Calculated properties

Calculations on ordered Mg0.75Zn0.25Se0.25Te0.75 (Cm, no. 8) (ε_biax = -1.5% in the (100) plane) with r²SCAN yield a volume per atom of 30.0 Å³ per atom.
Calculations on Al3NP2 (Imm2, no. 44) (at p = 10 GPa) with HSE yield a volume per atom of 15.2 Å³ per atom.
With PET-OMat-S (machine-learned potential), we obtain for InAlO3 (R3c) a volume per atom of 10.5 Å³ per atom.
With LDA, we obtain for LiC2S2 (C2/m) a volume per atom of 16.6 Å³ per atom.
With HSE, we obtain for InMn (P6/mmm, no. 191) (-1% [11-20] uniaxial strain) a volume per atom of 22.6 Å³ per atom.
With HSE, we obtain for Gd2Si2O7 (C2/m) (at 20 GPa) a volume per atom of 11.6 Å³ per atom. Measurements on Gd2Si2O7 (P-1) at ambient pressure find a volume of 12.29 Å³/atom (diffraction).
With r²SCAN, we obtain for AuCu4Sn3 (Pmm2) a volume per atom of 18.0 Å³ per atom.
With GGA-PBEsol, we obtain for La3BiO3 (C2/m) a volume per atom of 21.8 Å³ per atom.
With PET-OMAD-S (machine-learned potential), we obtain for ordered Mg0.25Zn0.75S (P-4m2, no. 115) a volume per atom of 20.0 Å³ per atom.
With HSE06+D3(BJ), we obtain for HfPtSe2Te2 (Pm, no. 6) a volume per atom of 23.9 Å³ per atom.
Calculations on Pd5Sn (R32, no. 155) with HSE yield a volume per atom of 15.6 Å³ per atom.
Calculations on HfSe6Sn2 (R-3, no. 148) (at p = 2 GPa) with HSE06+D3(BJ) yield a volume per atom of 23.6 Å³ per atom.
Calculations on wurtzite BSb with GGA-PBEsol yield a volume per atom of 17.7 Å³ per atom.
With MACE-MPA-0 (machine-learned potential), we obtain for ordered Sr0.5Ca0.5S2 (P2/c, no. 13) a volume per atom of 25.0 Å³ per atom.
With GGA-PBEsol, we obtain for AsB4N2P (Pm, no. 6) (at p = 4.5 GPa) a volume per atom of 8.8 Å³ per atom.
Calculations on Cs4BiAsSb4 (Fmm2) with GGA-PBEsol yield a volume per atom of 45.7 Å³ per atom.
Calculations on CdAl2O4 (P-42m) with PET-OMAD-S (machine-learned potential) yield a volume per atom of 13.1 Å³ per atom.
With SevenNet-l3i5 (machine-learned potential), we obtain for ordered K0.5Li0.5TaO3 (Fm-3m, no. 225) a volume per atom of 12.8 Å³ per atom.
With r²SCAN+SOC, we obtain for CsPbTlCl6 (P312) (-1% biaxial strain in the (11-20) plane) a volume per atom of 37.8 Å³ per atom.
With LDA, we obtain for Al5PdY3 (P-62m, no. 189) a volume per atom of 19.6 Å³ per atom.
Calculations on IrNaS2 (R-3m, no. 166) with r²SCAN+rVV10 yield a volume per atom of 17.5 Å³ per atom.
With PET-OMat-S (machine-learned potential), we obtain for C3W2Zr2 (Imm2, no. 44) a volume per atom of 12.9 Å³ per atom.
With HSE, we obtain for PtRh5 (P4/mmm, no. 123) a volume per atom of 13.8 Å³ per atom.
Calculations on NiRu3 (Pmm2, no. 25) with GGA-PBEsol yield a volume per atom of 12.7 Å³ per atom.
Calculations on HfPtSe6Zr (P3m1, no. 156) with SCAN+rVV10 yield a volume per atom of 24.0 Å³ per atom.
Calculations on LaSi2NbO8 (I-4m2) with GGA-PBEsol yield a volume per atom of 11.8 Å³ per atom.
Calculations on Nb2TiSiC4 (P3m1) (+1.6% uniaxial strain along [11-20]) with MS1 yield a volume per atom of 13.0 Å³ per atom.
With PET-MAD-S 1.6 (machine-learned potential), we obtain for As2CaO8Pt (C2/m, no. 12) (ε_biax = -1% in the (001) plane) a volume per atom of 12.9 Å³ per atom.
Calculations on CoY3Zn2 (P4/mmm, no. 123) with HSE yield a volume per atom of 22.3 Å³ per atom.
With HSE, we obtain for CrB-type ScSi (at p = 2.5 GPa) a volume per atom of 17.6 Å³ per atom.
With MS1, we obtain for Sb2Zr (P4/nmm, no. 129) a volume per atom of 24.2 Å³ per atom. In the lab, Sb2Zr (Pnnm) shows a volume of 24.13 Å³/atom (diffraction).
Calculations on beta-ZrSi (Cmcm) (-1.2% uniaxial strain along [010]) with HISS yield a volume per atom of 17.2 Å³ per atom. In the lab, unstrained ZrSi (Cmcm) shows a volume of 17.49 Å³/atom (diffraction).